DFT results

At the rev-vdW-DF2 level, CsRbV2N4 [F-43m] shows an elastic Debye temperature of 393.2 K. According to rSCAN, Mg3Pd2Cu [P4/mmm] has a density of states within about 0.2 eV of the Fermi level of 0.332 states/eV per atom. At the hybrid DFT (HSE06) level, Y2ZrO3 [I4/mmm, tetragonal] shows an elastic constant C44 of 13.55 GPa, a Poisson's ratio (Hill average) of 0.371, a longitudinal speed of sound in a polycrystal of 5.810 km/s, a transverse speed of sound in a polycrystal of 2.631 km/s and an elastic Debye temperature of 374.3 K. According to PET-OMat-S (machine-learned potential), Rh3Al5 [P-6m2, hexagonal] has a formation energy of -0.58 eV per atom. According to DFT (r2SCAN), Sn3TeSe5 [P3m1, trigonal] (remark: doubtful: it includes the strain energy of another functional's geometry) has a formation energy of -0.36 eV per atom. According to hybrid DFT (HSE06), Sc3GaAl3Ge2 [P-62m, hexagonal] has a calculated band gap of 0.00 eV. At the DFT (r2SCAN) level, Zr6CO2 [P-31m, trigonal] shows a calculated band gap of 0.00 eV. According to DFT-LDA, YGaN2 [P-4m2, tetragonal] has a bulk modulus of 148 GPa. According to DFT (r2SCAN), PrGaSe2 [Pm, monoclinic] has a net magnetic moment of 0.51 μB per atom. At the DFT (r2SCAN) level, ZrRu2Sn [Fm-3m] (-0.5% biaxial strain in the (001) plane) shows a density of states within about 0.2 eV of the Fermi level of 0.084 states/eV per atom, an energy relative to the unstrained cell of 1.032 meV/atom and a mean in-plane stress, positive in tension of -2.010 GPa. At the TASK level, Ba2Mg2Te3Se [Pm, monoclinic] (remark: doubtful) shows a mean electron effective mass of 0.53 electron masses. In experiments on ZrGeO4 (I41/a) at ambient pressure, the volume is 10.41 Å³/atom (diffraction). According to DFT (PBEsol), ZrGeO4 [Cmmm, orthorhombic] (under an applied pressure of 2 GPa) has a volume of 11.0 Å³ per atom. According to DFT (PBEsol), Lu2ZnSb [Amm2, orthorhombic] (remark: without LO-TO splitting) has a highest zone-center phonon frequency of 178 cm⁻¹. According to DFT (PBEsol), AgCuCdSiSe4 [I-4, tetragonal] (uniaxially strained by +1.2% along [110]) has an energy relative to the unstrained cell of 0.608 meV/atom and a uniaxial stress, positive in tension of 0.696 GPa. In experiments on ScCo2Sn (Fm-3m) at ambient pressure, the volume is 14.81 Å³/atom (diffraction). At the PET-OMat-S (machine-learned potential) level, ScCo2Sn [Fm-3m] (at 15 GPa) shows a volume of 13.7 Å³ per atom. According to hybrid DFT (HSE06), Ruddlesden-Popper Sr3Fe2O6 [I4/mmm, tetragonal] (under +3% shear between [001] and [110]) (remark: not the ground state) has a largest spin moment on one atom of 3.983 μB, an energy relative to the unstrained cell of 2.170 meV/atom and a shear stress of 1.667 GPa.